Simulation summary

| crystal | symmetry | system | functional | result | observed |
|---|---|---|---|---|---|
| HfSn$_{4}$Se$_{10}$ (hafnium tin selenide) | P$\bar{3}$m1, no. 164 | +0.75% biaxial strain in the (0001) plane | HSE06@PBE | theoretical smallest valence-to-conduction band gap at the same k-point 1.612 eV | - |
| SrSiTaVO8 | P3 | - | LC-ωPBE | theoretical smallest valence-to-conduction band gap at the same k-point 10.21 eV | - |
| C$_{2}$H$_{3}$AuClN | P2$_{1}$/m, no. 11 | at 0.5 GPa | HSE06+D3 | theoretical smallest valence-to-conduction band gap at the same k-point 4.828 eV; direction-averaged hole mass m$_{h}$ (harmonic mean) 3.168 m_0 | - |
| Ca$_{3}$Sn$_{2}$O$_{7}$ (calcium tin oxide) | I4/mmm, no. 139 | on the lattice of Ca3V2O7 | DFT-HSE06 | theoretical smallest valence-to-conduction band gap at the same k-point 6.704 eV | - |
| LiCs2SbCl6 | Fm-3m, no. 225 | - | r2SCANh | theoretical smallest valence-to-conduction band gap at the same k-point 4.209 eV | - |
| SrSiNbVO8 | P3 | - | DFT-HSE06 | theoretical smallest valence-to-conduction band gap at the same k-point 4.633 eV | - |
| C$_{3}$H$_{3}$BrN$_{2}$O$_{3}$ | P2$_{1}$/m, no. 11 | +1% biaxial strain in the (100) plane, other dimensions held | SCAN+rVV10 | theoretical smallest valence-to-conduction band gap at the same k-point 3.426 eV | - |
| Cs$_{2}$ZnCdAs$_{2}$ (cesium zinc cadmium arsenide) | P$\bar{4}$m2, no. 115 | - | M06-SX | theoretical smallest valence-to-conduction band gap at the same k-point 0.641 eV | - |
| SnGaBr$_{5}$ (tin gallium bromide) | Immm, no. 71 | - | revM06 | theoretical smallest valence-to-conduction band gap at the same k-point 3.512 eV | - |
| CuCNS | P6$_{3}$mc, no. 186 | -4.5% uniaxial strain along [11-20] | DFT-r2SCAN | theoretical smallest valence-to-conduction band gap at the same k-point 2.711 eV | CuCNS (rhombohedral beta-CuCNS, R3m): smallest direct gap = 3.84 eV (film, UV-vis absorption) |
| LuTiTaO6 | P-31c | - | DFT-HSE06 | theoretical smallest valence-to-conduction band gap at the same k-point 5.080 eV | - |
| AsS | C2/c | at 4.5 GPa | TASK | theoretical smallest valence-to-conduction band gap at the same k-point 1.665 eV | - |
| layered perovskite Sr$_{2}$Nb$_{2}$O$_{7}$ | Cmc2$_{1}$, no. 36 | -1% uniaxial strain along [100] | DFT-PBEsol | theoretical smallest valence-to-conduction band gap at the same k-point 2.856 eV | unstrained Sr2Nb2O7 (layered perovskite, Cmc21): band gap = 4.0 eV |
| IrCuS$_{4}$ (iridium copper sulfide) | P2/m, no. 10 | - | DFT-HSE06 | theoretical smallest valence-to-conduction band gap at the same k-point 1.213 eV | - |
| chalcopyrite CdGeP2 | I-42d | +3% biaxial strain in the (001) plane | M06-SX | theoretical smallest valence-to-conduction band gap at the same k-point 1.550 eV | unstrained CdGeP2 (I-42d): band gap = 1.72 eV |
| CuGaSi$_{2}$O$_{6}$ | R3, no. 146 | at 5 GPa | B3PW91 | theoretical smallest valence-to-conduction band gap at the same k-point 3.119 eV | - |